CAM-B3LYP run on tetragonal Ga2InP3 (I-4m2) finished: computed band gap = 4.79 eV
HSE06 run on orthorhombic CdMg2S2Se (Cmc21) finished: computed band gap = 3.41 eV
HISS+SOC run on trigonal ordered MoS0.5Se1.5 (P-3m1) finished: computed band gap = 0.00 eV
HSE06+D3 run on AlSF (P3m1) finished: computed band gap = 5.71 eV
LMBJ run on rhombohedral AsTe2Tl (R3m) finished: computed band gap = 0.40 eV; vs experiment: AsTe2Tl (amorphous): optical gap = 0.62 eV (300 K)
HSE06 run on orthorhombic AgBr3Na2 (Immm), at the lattice parameters of Na2AgCl3 finished: computed band gap = 3.68 eV
r2SCAN run on tetragonal CuRh3 (I4/mmm), at the lattice parameters of IrRh3 finished: computed band gap = 0.00 eV
HSE06 run on Hg2BeSeTe2 (Imm2), at 3 GPa finished: computed band gap = 0.72 eV
HSE06 run on trigonal AlAs2B3P2 (P3m1), (0001) biaxial strain, ε = -2% finished: computed band gap = 0.00 eV
optB88-vdW run on ScHfMo4 (F-43m), at 5 GPa finished: computed band gap = 0.00 eV
DD-RSH-CAM run on alpha-aluminum arsenate, (0001) biaxial strain, ε = +0.75% finished: computed band gap = 9.41 eV
PBEsol run on tetragonal CuPdSc (I4mm) finished: computed band gap = 0.00 eV
HSE06+D3 run on TeSe2 (R-3m), +0.5% uniaxial strain along [1-100] finished: computed band gap = 0.48 eV
HSE06 run on monoclinic Ge3MoSiTi (C2) finished: computed band gap = 0.00 eV
LDA run on rhombohedral Ca2OS (R-3m) finished: computed band gap = 2.07 eV
HSE06 run on zinc-blende gallium nitride, shear strain of +1.5% between the [110] and [001] directions finished: computed band gap = 2.95 eV; vs experiment: unstrained GaN (cubic, F-43m): band gap = 3.23 eV (300 K)
SCAN run on cubic CsHgRbTe (F-43m) finished: computed band gap = 2.14 eV
optB86b-vdW run on cubic AuBa2Sb (Fm-3m) finished: computed band gap = 0.63 eV
r2SCAN+rVV10 run on trigonal Cs2F6Pb (P-3m1), under an applied pressure of 3 GPa finished: computed band gap = 4.48 eV
r2SCAN run on tetragonal LaNi3Si (P4mm) finished: computed band gap = 0.00 eV
r2SCAN0 run on triclinic ClH2Se (P1), under an applied pressure of 8 GPa finished: computed band gap = 4.03 eV
vdW-DF-cx run on ilmenite-type calcium stannate, -3% [11-20] uniaxial strain finished: computed band gap = 3.25 eV; vs experiment: unstrained CaSnO3 (R-3): band gap = 4.4 eV (powder, optical absorption)
HSE06 run on orthorhombic magnesium orthovanadate (Mg3V2O8) (Cmce), +1.2% [001] uniaxial strain finished: computed band gap = 4.95 eV; vs experiment: unstrained Mg3V2O8 (Cmce): optical gap = 3.85 eV (fundamental absorption boundary, optical absorption)
evGW@r2SCAN run on cubic aluminum niobate (AlNbO4) (F-43m) finished: computed band gap = 8.24 eV